{"compound": "Sc3Ru2Ga", "space_group": "P4/mmm", "method": "HSE", "mean atomic volume [Å3/atom]": 17.1}
{"compound": "Nb2WCN2", "space_group": "Pm", "method": "r2SCAN+SOC", "mean atomic volume [Å3/atom]": 10.8}
{"compound": "Ca4Ni3PtGa2", "space_group": "Cm", "method": "r²SCAN", "mean atomic volume [Å3/atom]": 19.8}
{"compound": "Sc3NbO", "space_group": "Pm-3m", "method": "r²SCAN", "mean atomic volume [Å3/atom]": 17.3}
{"compound": "ordered CdS0.5Se0.5", "space_group": "P-4m2", "system": "biaxially strained by +4.5% in the (110) plane", "method": "r²SCAN", "mean atomic volume [Å3/atom]": 27.5}
{"compound": "YMn2Ga2C", "space_group": "P4/mmm", "system": "-2% uniaxial strain along [100]", "method": "GGA-PBEsol", "mean atomic volume [Å3/atom]": 13.4}
{"compound": "In5GaP4Sb2", "space_group": "C222", "system": "+0.5% uniaxial strain along [010]", "method": "HSE", "mean atomic volume [Å3/atom]": 27.6}
{"compound": "HfTa3Rh4", "space_group": "Cm", "system": "-0.8% biaxial strain in the (001) plane", "method": "GGA-PBEsol", "mean atomic volume [Å3/atom]": 15.8}
{"compound": "Ni2Ge", "space_group": "P-62m", "method": "optB88-vdW", "mean atomic volume [Å3/atom]": 12.3}
{"compound": "SbOCl", "space_group": "P4/nmm", "measured": "SbOCl (P21/c): volume 22.66 Å³/atom (diffraction)", "method": "HSE06+D3", "mean atomic volume [Å3/atom]": 18.0}
{"compound": "Cd4SnTe5", "space_group": "I4/mmm", "method": "GGA-PBEsol", "mean atomic volume [Å3/atom]": 27.7}
{"compound": "NbNiCu2", "space_group": "Pmmn", "method": "r²SCAN", "mean atomic volume [Å3/atom]": 12.8}